Benchmark for Pt (Fm-3m)

### Shear modulus
| source | value | notes |
|---|---|---|
| MEAM (force field) | 66.23 GPa | calculated |
| revPBE | 51.41 GPa | calculated |
| rVV10 | 47.21 GPa | calculated |
| DFT-r2SCAN | 52.57 GPa | calculated |
| r2SCAN+D4 | 53.3 GPa | calculated |
| DFT-PBE | 55.48 GPa | calculated |
| TPSS | 59.89 GPa | calculated |
| r2SCAN+D3 | 55.5 GPa | calculated |
| vdW-DF3-opt2 | 55.6 GPa | calculated |
| DFT (LDA) | 69.85 GPa | calculated |
| DFT-PBEsol | 66.43 GPa | calculated |
| SevenNet-l3i5 (machine-learned potential) | 56.76 GPa | calculated |
| AM05 | 69.25 GPa | calculated |
| vdW-DF-C09 | 56.95 GPa | calculated |
| experiment | 64.1 GPa | - |
| experiment | 61 GPa | polycrystal, 291 K, pure, cast |

### Poisson's ratio
| source | value | notes |
|---|---|---|
| vdW-DF-cx | 0.395 | calculated |
| DFT-PBE | 0.396 | calculated |
| PET-OMat-S (machine-learned potential) | 0.413 | calculated |
| revTPSS | 0.396 | calculated |
| DFT-r2SCAN | 0.409 | calculated |
| DFT-PBEsol | 0.394 | calculated |
| SCAN | 0.439 | calculated |
| CHGNet 0.3.0 (machine-learned potential) | 0.444 | calculated |
| DFT (LDA) | 0.393 | calculated |
| OFR2 | 0.409 | calculated |
| AM05 | 0.39 | calculated |
| EAM (force field) | 0.397 | calculated |
| r2SCAN+rVV10 | 0.406 | calculated |
| vdW-DF2 | 0.415 | calculated |
| experiment | 0.38 | polycrystal, 295 K |
| experiment | 0.387 | polycrystal, 291 K, pure, cast |
| experiment | 0.377 | - |
| experiment | 0.39 | 298 K, annealed |

### Grüneisen parameter at 300 K
| source | value | notes |
|---|---|---|
| DFT-PBE | 2.639 | calculated |
| PET-OMAD-S (machine-learned potential) | 2.8 | calculated |
| DFT-PBEsol | 2.571 | calculated |
| DFT-r2SCAN | 2.75 | calculated |
| experiment | 2.54 | fcc |
| experiment | 2.63 | at normal volume (V/V0 = 1) |
| experiment | 2.6 | - |
| experiment | 2.56 | fcc |

### Transverse speed of sound
| source | value | notes |
|---|---|---|
| revPBE+D3 | 1.79 km/s | calculated |
| DFT-PBE | 1.635 km/s | calculated |
| vdW-DF3-opt2 | 1.62 km/s | calculated |
| SevenNet-l3i5 (machine-learned potential) | 1.66 km/s | calculated |
| DFT (LDA) | 1.789 km/s | calculated |
| DFT-PBEsol | 1.752 km/s | calculated |
| DFT-r2SCAN | 1.578 km/s | calculated |
| TPSS | 1.685 km/s | calculated |
| PET-OMat-S (machine-learned potential) | 1.491 km/s | calculated |
| PBE+D3 | 1.71 km/s | calculated |
| vdW-DF-C09 | 1.631 km/s | calculated |
| LAK | 1.232 km/s | calculated |
| EAM (force field) | 1.699 km/s | calculated |
| optB88-vdW | 1.51 km/s | calculated |
| experiment | 1730 m/s, or 1.73 km/s | 293 K |
| experiment | 1.67 km/s | polycrystal, 293 K |
| experiment | 1690 m/s, or 1.69 km/s | fcc |
| experiment | 1.7 km/s | - |

### Melting point
| source | value | notes |
|---|---|---|
| DFT-r2SCAN | 1552 K | calculated |
| DFT-PBEsol | 1830 K | calculated |
| experiment | 1769 °C, or 2042 K | freezing point |
| experiment | 2046 K | fcc |

### Density
| source | value | notes |
|---|---|---|
| DFT-PBEsol | 21.57 g/cm³ | calculated |
| DFT-r2SCAN | 21.18 g/cm³ | calculated |
| DFT (LDA) | 21.95 g/cm³ | calculated |
| DFT-PBE | 20.75 g/cm³ | calculated |
| r2SCAN+rVV10 | 21.43 g/cm³ | calculated |
| experiment | 21.4 g/cm³ | cubic |
| experiment | 21450 kg/m³, or 21.45 g/cm³ | cubic, 293 K |
| experiment | 21.5 g/cm³ | native platinum |
| experiment | 21.37 g/cm³ | 298 K |